Calculated properties

MoSiSb in P4/nmm
functional: DFT (r2SCAN)
D_calc: 7.779 g/cm3
average nearest-neighbor distance: 2.646 Å
cell parameter a: 3.606 Å
cell length c: 8.070 Å
average distance from the Mo site to its 9 nearest neighbors: 2.751 Å

YCuZn in Cmcm
functional: DFT-LDA
remark: doubtful: it includes the strain energy of another functional's geometry
formation energy from the elements: -0.29 eV per atom

GaIn₅N₆ in P31m
functional: DFT (PBEsol)
remark: doubtful: two programs disagree under PBEsol
formation energy from the elements: -0.08 eV per atom

cubic dimagnesium silicide, -2% biaxial strain parallel to (111)
functional: N12
lowest zone-center optical phonon frequency (negative if imaginary): 287.5 1/cm

ScRbC₂S₂O₄ in P1̄
functional: DFT (PBEsol)
computed Eg: 2.26 eV

Nb₂LuLaO₈ in Cm, -1% biaxial strain parallel to (001)
functional: DFT (PBEsol)
average volume per atom: 13.0 Å³ per atom

Ga₃AgSc₂ in Pmm2, under an applied pressure of 8 GPa
functional: BLYP
average volume per atom: 17.6 Å³ per atom

RuInAs in P6̄2m
functional: DFT (r2SCAN)
D_calc: 9.212 g/cm3
average nearest-neighbor distance: 2.652 Å
cell parameter a: 6.946 Å
cell length c: 3.763 Å
average distance from the In site to its 11 nearest neighbors: 2.971 Å

NiGe in P63/mmc, on the lattice of NiSn
functional: DFT (r2SCAN)
remark: without LO-TO splitting
maximum zone-center phonon frequency (no LO-TO splitting): 227 1/cm

B20 AlPd
functional: MS1
density of electronic states g(E) within roughly 0.2 eV on either side of the Fermi level: 0.258 states/eV per atom

Ga₃AlInCuO₈ in R3m
functional: DFT (PBEsol)
K0: 175 GPa

CrAsSiO in P4/nmm
functional: AM05
computed Eg: 0.00 eV

VNbTa₄N₆ in P6̄
functional: MACE-MPA-0 (machine-learned potential)
lowest zone-center optical phonon frequency (negative if imaginary): 79.72 1/cm

CuCoLa₂C in P4/mmm
functional: SevenNet-0 (machine-learned potential)
modulus of rigidity (Hill average): 26.13 GPa
Hill-averaged Young's modulus: 70.31 GPa
C11: 129.2 GPa
C12: 46.69 GPa
C13: 29.96 GPa
C33: 222.9 GPa

Cr3Si-type V₃Ge, [001]–[110] shear strain: +2.4%
functional: SevenNet-0 (machine-learned potential)
strain energy: 1.303 meV per atom
shearing stress: 1.283 GPa

HgCd₃STe₃ in P3m1, ε_[112̄0] = -1%, uniaxial
functional: SOGGA11-X
average volume per atom: 33.2 Å³ per atom

CuNiTe in F4̄3m
functional: PBEsol+DMFT
maximum long-time d-shell magnetic moment in the paramagnetic phase: 0.067 μB
largest instantaneous d-shell moment m_inst: 0.928 μB
ratio of the quasiparticle effective mass to the band mass: 1.208

Hg₃MgSe₂Te₂ in P3m1, under an applied pressure of 8 GPa
functional: r²SCANh+SOC
remark: doubtful: the gap is so narrow that the bands may be crossed or inverted
computed smallest direct gap: 0.167 eV

In₅As₄Sb in I4̄
functional: PBEsol+D3(BJ)
formation energy from the elements: -0.12 eV per atom

BiSnO₂I in I4mm
functional: r²SCAN+rVV10
remark: without LO-TO splitting
maximum zone-center phonon frequency (no LO-TO splitting): 417 1/cm

HgGaSSe in R3m
functional: rVV10
average volume per atom: 25.1 Å³ per atom

La₂EuO₄I in P4/mmm
functional: hybrid DFT (HSE06)
average volume per atom: 20.3 Å³ per atom

B20 MnSi in P213, +2.25% biaxial strain in the (001) plane, other dimensions held
functional: DFT (PBEsol)
remark: without LO-TO splitting
maximum zone-center phonon frequency (no LO-TO splitting): 451 1/cm
expt.: unstrained MnSi (P213): highest zone-centre phonon 447 cm⁻¹ (single crystal, 288 K, Raman scattering)

CaSr₂BaSe₄ in P2/m, -3% axial strain along [100] at fixed cross-section
functional: DFT (PBEsol)
remark: doubtful: two programs disagree under PBEsol
strain energy: 7.106 meV per atom

PtS in P42/mmc, -1% uniaxial strain along [100]
functional: PBEsol0+SOC
average volume per atom: 18.1 Å³ per atom
expt.: unstrained PtS (P42/mmc): volume 18.36 Å³/atom (diffraction)

Nb₂SrBa₃O₉ in P3̄m1, +3% axial strain along [112̄0] at fixed cross-section
functional: evGW0@r²SCAN
computed Eg: 4.78 eV

Mg₃Te₂S in Cc, under an applied pressure of 1 GPa
functional: vdW-DF-cx
average volume per atom: 29.5 Å³ per atom

AgRb₃Cs₂O₂Te in Pmm2
functional: MACE-MPA-0 (machine-learned potential)
aggregate shear-wave velocity VS: 1.461 km/s
Debye temperature from elastic constants: 145.6 K

TlAgSe₂ in R3̄m
functional: rMS-RPBEl
density of electronic states g(E) within roughly 0.2 eV on either side of the Fermi level: 0.668 states/eV per atom
average electron speed at the Fermi level: 5.270 10⁵ m/s

AgPd₃Zr₂ in P4mm
functional: AM05
average volume per atom: 17.1 Å³ per atom

VCl₂ (vanadous chloride) in C2/m, [010]–[001] shear strain: +1.5%
functional: r²SCAN+D3(BJ)-ATM
computed Eg: 2.37 eV

eta-Ti₃N₂ in R3̄m
functional: DFT (r2SCAN)
D_calc: 5.113 g/cm3
average nearest-neighbor distance: 2.089 Å
cell parameter a: 2.996 Å
cell length c: 21.50 Å
average first-shell bond length around the Ti site: 2.104 Å